Computed values

[r²SCAN] AlGaSe3 in Pmm2: formation energy = -0.85 eV/atom
[PET-MAD-S 1.6 (machine-learned potential)] Zr3O in P6322, at 20 GPa: volume = 15.8 Å³/atom; vs expt.: Zr3O (R-3c) at ambient pressure: volume 17.83 Å³/atom (diffraction)
[EAM (force field)] CoNi4Ag3 in P4mm, (100)-plane biaxial strain: -1.5%: energy relative to the unstrained cell = 2.460 meV/atom, mean in-plane stress, positive in tension = -2.016 GPa
[PBEsol] 87R-SiC, uniaxial [1-100] strain of -1.5%: energy relative to the unstrained cell = 3.408 meV/atom, uniaxial stress, positive in tension = -7.055 GPa
[r²SCAN] CoNiAl12 in P-1, +1.2% uniaxial strain along [001]: density of states within about 0.4 eV of the Fermi level = 0.380 states/eV per atom
[rev-vdW-DF2] WSSe in P3m1, ordered, space group P3m1, 13% unlike pairs: calculated band gap = 0.83 eV; vs expt.: WSSe (R3m): optical gap 1.84 eV (film, 1 layer, photoluminescence band centre)
[SevenNet-l3i5 (machine-learned potential)] Ba2Mg2Sb2O in I4/mmm: shear modulus (Hill average) = 19.23 GPa, Young's modulus (Hill average) = 50.10 GPa, elastic constant C11 = 73.51 GPa, elastic constant C12 = 46.93 GPa, elastic constant C13 = 26.60 GPa, elastic constant C33 = 50.30 GPa
[rev-vdW-DF2] SnSbF5 in P1 (remark: doubtful): hole mass (harmonic mean over directions) = 3.759 m_e
[LDA] α-O, (100)-plane biaxial strain: -4.5%: net magnetic moment = 1.00 μB/atom
[PBEsol] InNiF6 in R-3, magnetic moments reversed on every other (10-11) plane: calculated band gap = 0.00 eV
[HSE06] Hf4NiPd7Zn4 in P-43m: calculated band gap = 0.00 eV
[MACE-MPA-0 (machine-learned potential)] BaSr3Pt4Te4 in C2/m: volume = 27.6 Å³/atom
[r²SCAN] CaFeNiSi2 in F222: formation energy = -0.48 eV/atom
[PBEsol] Al7PAs6 in R3m, +2% biaxial strain in the (0001) plane, other dimensions held: mean electron effective mass = 0.33 m_e
[r²SCAN] T′-La4Ni3O8, under an applied pressure of 8 GPa: change in volume = -4.700 %
[TPSS] AgAl in Pm-3m: formation energy = 0.03 eV/atom